Simulation summary

According to r²SCAN+rVV10, CsSbO$_3$(0001) [R$\bar{3}$] has an ionisation energy of 3.84 eV.
According to strained cells' stresses (r²SCAN), Ag2InGaO4 [P-3m1] has a longitudinal elastic constant c$_l$ (input to AMSET) of 187 GPa.
At the r2SCAN level, C54-titanium disilicide(131) shows a γ$_{surf}$ of 1.82 J m-2.
According to PBEsol, Sn$_2$Cu$_5$ [Cmcm] has an average volume per atom of 14.8 A^3/atom.
At the r²SCAN+rVV10 level, CoTi$_4$Sb$_2$ [I4/mcm] shows an elastic shear modulus of 67 GPa and a Young's modulus E of 163 GPa.
At the r²SCAN+rVV10 level, CaLa2Se4 [I-42d] shows a ρ of 5.75 g/cm³, a formation energy with respect to competing phases of 6 meV atom⁻¹ and an E$_{coh}$ of 5.41 eV per atom.
According to r²SCAN+rVV10, tellurium(VI) oxide (TeO$_3$) [R$\bar{3}$c] has a calculated energy gap of 2.03 eV. As measured, TeO3 (R-3c) has a band gap of 3.25 eV (VF3-type rhombohedral (phase I, beta-TeO3), powder).
According to r2SCAN, In$_2$Ti$_2$N [R$\bar{3}$m] has a ratio of the second-largest to the largest principal plasma energy of 1, a fraction of incident solar radiation absorbed by a flat surface of 38 %, a visible light transmission (VLT) at 200 nm film thickness of 0.00 %, a negative of the ratio of the real to the imaginary part of the permittivity at 555 nm of 0.00, an optical reflectance for 555 nm light of 61 % and a polarization-dependent reflectance difference (555 nm) of 8 points.
At the Meep, on r²SCAN level, Hf6Zr3N [Cmc21] shows an extinction ratio of the wire grid at 365 nm of 26.9 dB and an optical transmission through the wire-grid polarizer (WGP) at 365 nm of 67 %.
According to r2SCAN, Zn2Si2AsP3 [C2] has a ρ of 3.78 g/cm³, a formation energy with respect to competing phases of 4 meV atom⁻¹ and an E$_{coh}$ of 3.53 eV per atom.
At the r²SCAN+rVV10 level, trinickel silicide (Ni$_3$Si) [Pm$\bar{3}$m] shows an elastic shear modulus of 121 GPa and a Young's modulus E of 311 GPa. Experiment gives it a Young's modulus of 139.3 GPa.
According to r2SCAN, AuPd$_3$Mg$_2$ [Cmmm] has a current spin polarization P (majority minus minority) of 0.00 %, a smallest principal value of the plasma frequency tensor of 5.27 eV, a maximum plasma frequency over all directions of 6.87 eV, a product of bulk resistivity and electron mean free path of 13.5 10⁻¹⁶ Ω m², a best-axis resistivity scaling figure of merit ρ$_0$ × λ of 10.8 10⁻¹⁶ Ω m² and a resistivity scaling figure of merit ρ$_0$ × λ (worst axis) of 16.5 10⁻¹⁶ Ω m².
According to r2SCAN, Ta$_4$GeC$_2$ [Cmcm] has an elastic shear modulus of 105 GPa and a Young's modulus E of 278 GPa.
At the r2SCAN level, Ti$_3$Ba$_3$O$_8$ [C2/m] (remark: the magnetic order is undecided) shows a maximum local magnetic moment of 0.41 μ_B, a magnetisation μ$_{0M}$ of 0.12 T, an absolute spin polarisation at the Fermi level of 95 % and an energy of the lowest non-ferromagnetic order relative to the ferromagnetic state of 3 meV per magnetic atom.
According to r2SCAN, InY$_3$N$_2$ [P6$_3$/mmc] has a r2SCAN pairing gap variation over the Fermi surface, with spin-orbit correction if any of 239 %, an intrinsic London penetration depth from r²SCAN, with any correction for spin-orbit coupling of 64 nm, a clean-limit coherence length (r2SCAN, with any SOC correction) of 387 nm, a λ⟨ω²⟩ (r2SCAN, with any SOC correction) of 249 meV² and a logarithmically averaged phonon energy ħω_log of 10.1 meV.
According to r²SCAN+rVV10, InSnBr3 [R3c] has a formation energy from the elements of -0.76 eV per atom.